Simulation summary

Task: estimate the GGA-PBE result for the (11-20) surface plane of MgGeN2 [R3m] (9.6 Å thick film).
Answer: theoretical lowest direct band-gap energy E_dir 0.773 eV
Measurements on MgGeN2 (Pna21) find a band gap of 4.28 eV (film, optical transmittance).

Q: What does HSE06@PBE give for WMoSe4 [Pmma]?
A: The theoretical lowest direct band-gap energy E_dir is 1.501 eV.
As measured, WMoSe4 (alloy, P63/mmc) has a smallest direct gap of 1.6 eV (80 K, reflectance).

Q: What does PBE+D3 give for the (010) surface plane of ordered Sr0.25Ca0.75O [C2/m] (8.6 Å thick film)?
A: The theoretical lowest direct band-gap energy E_dir is 1.987 eV.

Q: What does PBE0@PBE give for the (110) surface plane of NaC (sodium carbide) [I4_1/acd] (7.1 Å thick film)?
A: The theoretical lowest direct band-gap energy E_dir is 5.350 eV.

Task: estimate the HSEsol result for the (001) surface plane of B1 ZnO (4.3 Å thick film).
Answer: theoretical lowest direct band-gap energy E_dir 3.770 eV
Measurements on bulk ZnO (P63mc) find a band gap of 3.35 eV (300 K).

Task: estimate the r²SCAN result for the (100) surface plane of ThOSe [P4/nmm] (4.0 Å thick film).
Answer: theoretical lowest direct band-gap energy E_dir 3.407 eV
As measured, bulk ThOSe (P4/nmm) has a band gap of 1.65 eV (single crystal, single-crystal optical absorption).

Task: estimate the GGA-PBE result for ordered In0.5Sc0.5N [Pna2_1].
Answer: theoretical lowest direct band-gap energy E_dir 2.268 eV

Q: What does PW91 give for the (11-20) surface plane of ordered In0.5Al0.5P0.5Sb0.5 [R3m] (8.6 Å thick film)?
A: The theoretical lowest direct band-gap energy E_dir is 1.202 eV.

Task: estimate the HSE06@PBE result for the (010) surface plane of BaSnS2 (barium tin sulfide) [P2_1/c] (12.5 Å thick film).
Answer: theoretical lowest direct band-gap energy E_dir 2.723 eV
In the lab, bulk BaSnS2 (monoclinic, P21/c) shows a band gap of 2.4 eV.

Q: What does HSE06@PBE give for Mg6SiGe2 [Immm]?
A: The theoretical lowest direct band-gap energy E_dir is 0.871 eV.

Task: estimate the r²SCAN result for a (11-20) thin film of Ga2AlAs3 (gallium aluminum arsenide) (slab thickness ca. 8 Å, Miller indices {110} referred to the underlying cubic lattice).
Answer: theoretical lowest direct band-gap energy E_dir 1.732 eV

Q: What does PBE0@PBE give for the (100) surface plane of beta-GaInO3 (19.1 Å thick film)?
A: The theoretical lowest direct band-gap energy E_dir is 4.106 eV.
Measurements on bulk GaInO3 (β-Ga2O3 type, C2/m) find a band gap of 3.3 eV (approximate).